Simulation summary

According to WC, SrTiH4 (R-3m) (under an applied pressure of 8 GPa) has a DOS within ~0.2 eV of E_F of 0.329 states/eV per atom.
At the DD-r2SCANH level, Cs2LiLuI6 (P4/mmm) (P4/mmm order with 33% unlike pairs) shows a calculated E_gap of 3.49 eV.
According to PET-OMAD-S (machine-learned potential), BaCaV2O7 (C2) has a lowest Γ-point phonon frequency excluding acoustic modes (imaginary reported as negative) of 41.27 cm^-1.
At the DFT (PBEsol) level, AlB2-type tungsten diboride (P6/mmm) shows a lowest Γ-point phonon frequency excluding acoustic modes (imaginary reported as negative) of 218.0 cm^-1.
At the optB86b-vdW level, W3MoS8 (Imm2) shows an average volume per atom of 18.0 Å^3/atom.
At the r2SCAN+D3(BJ) level, C8H6O2 (P21/c) (remark: doubtful: the cell may not be fully relaxed) shows a polycrystalline shear modulus in the Voigt-Reuss-Hill approximation of 5.00 GPa and a Hill Young's modulus E_H of 12.61 GPa.
At the Hartree-Fock level, β-cristobalite-like carbon dioxide shows a polycrystalline shear modulus in the Voigt-Reuss-Hill approximation of 168.8 GPa, a Hill Young's modulus E_H of 390.2 GPa, a C11 of 408.1 GPa, a C12 of -33.09 GPa and a C13 of 149.1 GPa. In experiments on CO2 (solid, Pa-3), the Young's modulus is 13.12 GPa (80 K).
According to r2SCAN meta-GGA, vacancy-ordered double perovskite cesium hexabromoplatinate has a K_0 of 12 GPa.
At the PET-MAD-S 1.6 (machine-learned potential) level, hexagonal bromide of Millon's base shows an average volume per atom of 27.2 Å^3/atom.
According to HSE06 hybrid DFT, Mg3S2Te (P63mc) has a calculated direct band gap of 2.353 eV.
At the mBJ level, IrAsTe (Pca21) (-1.5% uniaxial strain along [010]) shows an effective mass of electrons of 0.79 m_e.
At the GLLB-SC level, high quartz (silicon dioxide) (uniaxial [0001] strain of +0.8%) shows an effective mass of electrons of 0.57 m_e. In the lab, SiO2 (amorphous) shows an electron mass of 0.5 m_e (film, tunnelling effective mass, thermally grown thin oxide, Fowler-Nordheim tunnelling).
At the DFT-LDA level, an isolated sheet of Zr4Se3Te5 shows a DOS within ~0.2 eV of E_F of 0.246 states/eV per atom.
At the HSE12s level, B-type scandia shows a calculated E_gap of 5.64 eV. In the lab, Sc2O3 (cubic, Ia-3) shows a band gap of 6.0 eV.
At the WC level, Ba2Zn7Cd (P-4m2) (+2% uniaxial strain along [110]) shows a DOS within ~0.2 eV of E_F of 0.694 states/eV per atom.
At the optB86b-vdW level, Y2Co5P2 (P4/mmm) (under biaxial strain of +3% in the (001) plane) shows a DOS within ~0.2 eV of E_F of 0.719 states/eV per atom, a spin polarisation of the electronic states near the Fermi level of -29.60 % and a largest local spin magnetic moment μ_spin of 0.413 μ_B.
At the r2SCAN meta-GGA level, WTeO6 (P6/mmm) (under biaxial strain of +1.2% in the (11-20) plane) shows a lattice parameter a of 7.376 angstrom, a c of 7.656 angstrom, a volumetric mass density of 5.671 g/cm^3, a mean nearest-neighbor separation of 1.907 angstrom, a minimum distance from O to its nearest neighbors of 1.885 angstrom and a maximum first-shell O–neighbour separation r_max of 1.934 angstrom.
According to SCAN+rVV10, AgAlSiTe4 (I-4) (uniaxial [001] strain of +1.6%) has an average volume per atom of 30.3 Å^3/atom.
According to HSE06 hybrid DFT, LaMnSbO6 (P312) (-2% biaxial strain in the (0001) plane) has a largest local spin magnetic moment μ_spin of 2.736 μ_B.
At the DFT-LDA level, SrBa2Te3 (P-3m1) shows a calculated direct band gap of 1.970 eV.
According to PET-OMat-S (machine-learned potential), Zr8Ru3Pd (P4/mmm) has a K_0 of 128 GPa.
According to DFT-LDA, wurtzite InAs (P63mc) has an average volume per atom of 27.9 Å^3/atom. Experimentally, InAs (F-43m) has a volume of 27.79 Å³/atom (diffraction).
According to DFT (PBEsol), Ba2Bi2O5 (P21/c) has an average volume per atom of 18.4 Å^3/atom.
According to mBJ, Y6MoO12 (R-3) has a calculated E_gap of 3.10 eV.